compound, symmetry, system, experiment, theory, remark, result
InGaN2, P3m1, under biaxial strain of -3% in the (11-20) plane, -, GGA-PBEsol, -, strain normal to the (11-20) plane 2.798 %
rutile GeO2, P4_2/mnm, "+1.5% strain along [110], no Poisson relaxation", -, rigid-ion Morse (force field), -, "energy relative to the unstrained cell 3.142 meV/atom; uniaxial stress, positive in tension 6.966 GPa"
orthorhombic perovskite LaScO3, -, -1.5% uniaxial deformation along [001], unstrained LaScO3 (Pnma): volume 13.31 Å³/atom (diffraction), PET-OMat-S (machine-learned potential), -, volume 13.5 Å³ per atom
SiGe, P3m1, under biaxial strain of +2.4% in the (0001) plane, -, GGA-PBEsol, -, lattice constant a 4.024 Å; lattice constant c 9.536 Å; density 3.753 g/cm³; mean distance to the nearest neighbour 2.411 Å; shortest distance from Si to its first shell of neighbours 2.403 Å; longest distance from Si to its first shell of neighbours 2.446 Å
Cu3Sn, P63/mmc, +3% uniaxial strain along [1-100], -, MACE-MPA-0 (machine-learned potential), -, lowest optical phonon at the zone centre (negative if imaginary) 71.76 cm⁻¹
HfO2, Pca21, +2% uniaxial strain along [100], "HfO2 (phase not stated): band gap 5.6 eV (approximate, gate dielectric)", HSE06@PBE, -, computed band gap 6.28 eV
Ag, R-3m, -1.5% uniaxial deformation along [1-100], unstrained Ag (Fm-3m): volume 16.87 Å³/atom (diffraction), GGA-PBEsol, -, volume 16.6 Å³ per atom
Cd3In, Pm-3m, -, -, LDA, -, density of states within about 0.2 eV of the Fermi level 0.312 states/eV per atom; mean Fermi velocity 14.95 10⁵ m/s
TaNbMoP3, P3m1, +1% biaxial strain in the (0001) plane, -, GGA-PBEsol, -, strain normal to the (0001) plane -0.762 %
Cs2SiF6, Fm-3m, -2% uniaxial strain along [111], unstrained Cs2SiF6 (Fm-3m): volume 19.52 Å³/atom (diffraction), LDA, -, volume 17.7 Å³ per atom
Sn2Ge5Si, I-42m, under biaxial strain of +1% in the (001) plane, -, GGA-PBEsol, -, "energy relative to the unstrained cell 1.533 meV/atom; mean in-plane stress, positive in tension 1.033 GPa"
K2WO4, C2/m, -, volume 18.36 Å³/atom (diffraction), r²SCAN, -, volume 18.3 Å³ per atom
ZnSnPAs, I2_12_12_1, +0.75% uniaxial deformation along [001], -, GGA-PBEsol, -, computed smallest direct gap 0.287 eV
PbSnC2, P-4m2, -, -, GGA-PBEsol, without LO-TO splitting, top optical phonon 592 cm⁻¹
MoReS4, P-3m1, at 2 GPa, -, LDA, -, volume 16.0 Å³ per atom
Mg4ZrHfO8, C2/m, -, -, GGA-PBEsol, doubtful, hole mass (harmonic mean over directions) 1.792 m_e